Computed values

We ran HSE06 hybrid DFT on BiCo4In4Sb3 (space group #215) and found that its theoretical band gap Eg is 0.00 eV.
When Al3CuP2Te2 (space group #115) is calculated with MS2, the theoretical band gap Eg is 0.77 eV.
We ran HSE06+D3(BJ) on VHf2S2Se3Te (space group #8) and found that its theoretical band gap Eg is 0.00 eV.
We ran r2SCAN+rVV10 on ordered MgMnSi0.75Ge0.25 (space group #107) (+1% uniaxial strain along [110]) (remark: not the ground state) and found that its theoretical band gap Eg is 0.00 eV.
When Ag2NaTa3O9 (space group P-3m1) is calculated with r2SCAN meta-GGA, the theoretical band gap Eg is 2.61 eV.
In the lab, MgO2 (Pa-3) shows an optical gap of 4.41 eV (nanostructure, UV-Vis absorption). When MgO2 (space group Pa-3) (+1.5% uniaxial strain along [001]) is calculated with HSE06 hybrid DFT, the theoretical band gap Eg is 6.49 eV.
Experimentally, unstrained CdCsCl3 (P63/mmc) has an optical gap of 4.75 eV (optical absorption). We ran HSE06@PBE on cubic perovskite CdCsCl3 (+4.5% biaxial strain in the (001) plane) and found that its theoretical band gap Eg is 2.78 eV.
When RuS2 (pyrite, Pa-3) is measured, the band gap is 1.25 eV (n-type). When pyrite-type RuS2 (space group Pa-3) (at 6 GPa) is calculated with r2SCAN meta-GGA, the theoretical band gap Eg is 0.88 eV.
We ran MVS on BiInTe3 (space group P21/m) and found that its theoretical band gap Eg is 0.96 eV.
We ran r2SCAN meta-GGA on ScSr2SbO6 (space group #12) and found that its theoretical band gap Eg is 4.45 eV.
When LaCoP (space group I41md) (+1.6% biaxial strain in the (001) plane, other dimensions held) is calculated with r2SCAN meta-GGA, the theoretical band gap Eg is 0.00 eV.
In the lab, unstrained CaO (rock-salt, Fm-3m) shows a band gap of 7.09 eV. When CaO (+3% uniaxial strain along [110], other dimensions held) is calculated with TASK, the theoretical band gap Eg is 5.22 eV.